DFT results

Compound	Symmetry	System	Functional	Volume [Å³ per atom]	experiment
niobium (Nb)	-	-	PBEsol	17.7	volume 18.07 Å³/atom (diffraction)
trigonal PbSi2CGe2	P3m1	under biaxial strain of -0.8% in the (0001) plane	rVV10	19.3	-
tetragonal Ba3Zr2S4Te3	I4mm	under 6 GPa	PET-OMAD-S (machine-learned potential)	27.5	-
orthorhombic ordered WS0.5Se1.5	Pmm2	-	r²SCAN+D3(BJ)	19.9	-
trigonal WTiSSe3	P3m1	under biaxial strain of -1.5% in the (0001) plane	PBE+D3(BJ)	19.3	-
zinc-blende gallium nitride	F-43m	-	PBEsol	11.4	GaN (P63mc): volume 11.52 Å³/atom (diffraction)
orthorhombic InGaAlP3	Imm2	under biaxial strain of +1% in the (001) plane	PBEsol	22.1	-
cubic TlBi	Pm-3m	under 0.5 GPa	revPBE+D3(BJ)	29.2	-
rhombohedral CoNiO2	R-3m	-	rigid-ion Morse (force field)	9.4	-
monoclinic HMnO2	P2_1/c	under uniaxial strain of +3% in the [100] direction	LDA	6.9	unstrained HMnO2 (Pnma): volume 8.72 Å³/atom (diffraction)
Co2ZrSi2	I4/mmm	-0.75% uniaxial strain along [110]	PBEsol	13.1	-
hexagonal LaRu3Pb2	P6/mmm	under 6 GPa	SevenNet-l3i5 (machine-learned potential)	20.6	-
monoclinic ordered NiSi0.25Ge0.75	Pm	under biaxial strain of +3% in the (100) plane	PET-OMat-S (machine-learned potential)	13.5	-
V5CN4	R-3m	at 9 GPa	r2SCAN	8.5	-
trigonal GaAl2AsSb2	P3m1	-	PET-OMAD-S (machine-learned potential)	26.8	-
1T-TaS2	P-3m1	-	LDA	17.9	TaS2 (Fmm2): volume 35.06 Å³/atom (diffraction)